First-principles data

Within GW (G0W0 from LDA), wurtzite lithium chloride ([0001] axis strained uniaxially by -0.8%) is found to have a computed E_g (direct) of 8.790 eV. Experiment gives unstrained LiCl (NaCl structure, Fm-3m) a band gap of 9.5 eV (approximate value).
Ni3Sn [Fm-3m] was studied in LDA, where its computed band-gap energy equals 0.00 eV. As measured, Ni3Sn (P63/mmc) has a band gap of 0 eV (metallic, no gap).